Computed values

Al2Ga5SbAs6 (space group R3m)
functional: GFN1-xTB (tight binding)
V/N: 24 Å3/atom

Ga2NP (space group P-3m1), pressurized to 4.5 GPa
functional: rVV10
V/N: 17 Å3/atom

Bi2Te3 (space group R-3m)
functional: PBE+D3
V/N: 35 Å3/atom
experiment: volume 33.95 Å³/atom (diffraction)

SnTiMg2O6 (space group R3)
functional: PBE
V/N: 11 Å3/atom

AgAu (space group Pm-3m)
functional: EAM (force field)
V/N: 17 Å3/atom

InCoNi (space group P6_3/mmc)
functional: MACE-MPA-0 (machine-learned potential)
V/N: 14 Å3/atom

NiIr11 (space group P-6m2)
functional: r²SCAN
V/N: 14 Å3/atom

Al2Sn (space group Immm), (010) biaxial strain, ε = -1.6%
functional: PBE
V/N: 20 Å3/atom

Li2TaNbO6 (space group R3)
functional: revPBE
V/N: 11 Å3/atom

Nb2TaN3 (space group Immm)
functional: PBE
V/N: 11 Å3/atom

ordered PbS0.75Se0.25 (space group R-3m), pressurized to 3 GPa
functional: PW91
V/N: 27 Å3/atom

ordered Ge0.25Si0.75O2 (space group C2)
functional: PET-OMAD-S (machine-learned potential)
V/N: 15 Å3/atom